Computed values

Compound, Symmetry, Case, Functional, Result, measured
cubic VZr₃C₄, Pm3̄m, -, PBEsol, unit-cell edge length a 4.557 Å, -
triclinic Ge₁₁Si, P1, "Sb(Ge) defect (site 3 of 11), 1-in-22 replacement", PBEsol, unit-cell edge length a 4.073 Å; b-axis lattice constant 7.010 Å; lattice constant c 10.65 Å; mean dopant–neighbour distance over the 4 closest atoms 2.643 Å; ΔV_atom/V_atom 3.608 %, -
cubic NiCo₃Si₈, Pm3̄m, "Al(Si) defect, 1-in-16 replacement", PBE, unit-cell edge length a 5.385 Å; mean dopant–neighbour distance over the 4 closest atoms 2.381 Å; ΔV_atom/V_atom 0.941 %, -
rhombohedral Al₃Pd₄Ge, R3, -, PBEsol, unit-cell edge length a 6.906 Å; lattice constant c 8.387 Å, -
triclinic Si₆ON₇, P1, two dopants in close proximity, PBE, unit-cell edge length a 5.733 Å; b-axis lattice constant 7.829 Å; lattice constant c 7.805 Å; minimum distance between the two oxygen atoms 2.530 Å, -
tetragonal PbSnBa₂O₆, P4/mmm, -, PBEsol, unit-cell edge length a 4.204 Å; lattice constant c 8.422 Å; density ρ 7.771 g/cm3; mean NN distance 2.250 Å; average distance between Sn and its 6 nearest neighbours 2.080 Å, -
rhombohedral SnZn₂GeO₆, R3, "Al(Ge) defect, 1-in-4 replacement", PBEsol, unit-cell edge length a 5.146 Å; lattice constant c 13.62 Å; mean dopant–neighbour distance over the 6 closest atoms 1.928 Å; ΔV_atom/V_atom -0.248 %, -
antiperovskite Sc3InC, Pm-3m, -, PBE, unit-cell edge length a 4.553 Å; density ρ 4.604 g/cm3; mean NN distance 2.465 Å; average distance between C and its 6 nearest neighbours 2.276 Å, a = 4.54 Å (powder)